Computed values

compound	space group	case	experiment	theory	remark	result
ReMnAl2Si2	P-4m2	-	-	PET-OMat-S (machine-learned potential)	not the ground state	lowest optical phonon frequency at Γ (imaginary shown as negative) 129.8 cm⁻¹
monoclinic ordered SnS0.5Se0.5	No. 11	-	-	PET-MAD-S 1.6 (machine-learned potential)	doubtful: it relaxed to a cell whose proportions differ from the given one's by over 8%	average volume per atom 26.7 Å³/atom
Mo2S3Se	-	sheet, -2.4% biaxial strain in its plane	-	r²SCAN	-	E_strain 19.57 meV/atom; average in-plane stress (tensile positive) -4.438 N/m
CSi2N4	P21/m	+1% uniaxial strain along [010]	-	r²SCAN	-	calculated minimum direct energy gap 2.598 eV
rock-salt TiN	No. 225	-	-	r2SCAN+rVV10	-	electronic DOS g(EF) 0.411 states/eV per atom; average vF 7.346 10⁵ m/s
wurtzite GaAs	P63mc	+1.2% biaxial strain in the (0001) plane	GaAs (P63mc): highest zone-centre phonon 267 cm⁻¹ (nanostructure, Raman scattering at room temperature)	PBE+D3(BJ)	without LO-TO splitting	highest-frequency Γ mode without LO–TO splitting 264 cm⁻¹
tetragonal ordered Zr0.25Hf0.75O2	No. 115	-	-	PBE	-	me* 0.76 m₀
1T-PtTe2	-	-	volume 24.43 Å³/atom (diffraction)	PBE+D3(BJ)	-	average volume per atom 24.1 Å³/atom
alpha-BeI2	No. 72	-	-	PBE+D3(BJ)	-	calculated minimum direct energy gap 4.013 eV
orthorhombic ordered Ca0.5Sr0.5ZrO3	No. 38	-	-	PBE	-	me* 0.95 m₀
hexagonal LaCrPb intermetallic	No. 194	-	-	PBE	-	a 4.948 Å; length of lattice vector c 15.50 Å
orthorhombic Na9Ga4 intermetallic	No. 63	-	-	PBEsol	-	average volume per atom 25.8 Å³/atom
indium bromide (InBr)	-	2D form	-	r²SCAN	-	electron affinity χ 2.45 eV
Hg2SeS	P-4m2	-3.6% biaxial strain in the (100) plane, other dimensions held	-	Stillinger-Weber (force field)	without LO-TO splitting	highest-frequency Γ mode without LO–TO splitting 361 cm⁻¹
AgHgAsS3	Cc	+1% biaxial strain in the (001) plane, other dimensions held	unstrained AgHgAsS3 (Cc): band gap 1.9 eV (powder)	PBE	-	calculated band gap 1.20 eV
VPtTe4	P2/m	-2.4% uniaxial strain along [100], other dimensions held	-	PBE+D3(BJ)	-	calculated band gap 0.00 eV
tetragonal Pd2GeSi2	No. 139	in the Ni2GeSi2 lattice	-	r²SCAN	-	density of states within about 0.2 eV of the Fermi energy 0.230 states/eV per atom
monoclinic ordered Mg0.4Zn0.6O	No. 8	-	-	r²SCAN	-	me* 0.28 m₀
hexagonal titanium iron silicide (TiFe6Si6)	No. 191	-	-	PW91	doubtful: it includes the strain energy of another functional's geometry	ΔHf -0.40 eV atom⁻¹
cubic Mg	No. 229	-	-	PBEsol	-	density of states within about 0.2 eV of the Fermi energy 0.427 states/eV per atom; C11 35.44 GPa; C12 37.10 GPa; C44 31.64 GPa
SbGa2P2As	Imm2	-	-	LDA	-	ΔHf -0.05 eV atom⁻¹
rhombohedral LiSbS2	No. 166	-	-	PBEsol	-	me* 0.27 m₀
monoclinic ZnGe3O7	No. 5	-	-	r²SCAN	-	calculated density 5.373 g/cc; mean NN distance 1.776 Å; a 6.598 Å; unit-cell edge length b 8.044 Å; length of lattice vector c 4.750 Å; angle β between the conventional lattice vectors a and c 104.3 degrees
tetragonal aluminum niobium oxide (AlNbO4)	No. 115	-	-	PBE0@PBE	-	calculated band gap 4.90 eV
L11 NiCu	-	-	-	revTPSS	-	average volume per atom 10.7 Å³/atom
cubic lanthanum chromium nickel oxide (La2CrNiO6)	No. 225	-	-	MACE-MPA-0 (machine-learned potential)	-	longitudinal sound speed in the polycrystalline material 6.524 km s⁻¹; polycrystalline transverse sound velocity 3.285 km s⁻¹; θD^el 480.6 K
rhombohedral LaCsNF	No. 160	-1.5% strain applied along the [11-20] axis	-	CHGNet 0.3.0 (machine-learned potential)	-	E_strain 0.798 meV/atom; uniaxial stress (+ tensile, − compressive) -0.913 GPa
orthorhombic ordered AgGa0.5Al0.5S2	No. 40	-	-	PBEsol	doubtful: it includes the strain energy of another functional's geometry	relative energy vs. I-4 ordering 87.39 meV/atom
La2WMoN6	Pmm2	at 5 GPa	-	SevenNet-0 (machine-learned potential)	-	average volume per atom 13.1 Å³/atom
rhombohedral Ga5NP2As2	No. 160	-	-	PET-OMAD-S (machine-learned potential)	-	ΔHf -0.23 eV atom⁻¹
trigonal ordered In0.125Al0.875N	No. 156	-	-	HSE06@PBE	-	calculated band gap 2.48 eV
orthorhombic ordered Pb3SnSe1.5Te2.5	No. 38	under biaxial strain of +1% in the (001) plane	-	PBEsol	-	a 4.487 Å; unit-cell edge length b 8.971 Å; length of lattice vector c 25.07 Å; calculated density 7.753 g/cc; mean NN distance 3.081 Å; minimum distance from Se to its nearest neighbors 2.988 Å